Simulation summary

crystal & space group & method & remark & result & experiment \\
\hline
Na2WO4 & R-3 & DFT-PBEsol & - & ε_∞ (isotropic average) 2.320; directionally averaged long-wavelength refractive index 1.523; optical anisotropy Δn (n_e − n_o) 0.005 & Na2WO4 (Fd-3m): refractive index = 1.679 (powder, at 589 nm, grain immersion) \\
Cd3 K3 Na3 Pb2 S12 Sn1 & C2 & DFT-PBEsol & doubtful: it relaxed to a cell whose proportions differ from the given one's by over 8% & cell volume per atom 27 Å3/atom & - \\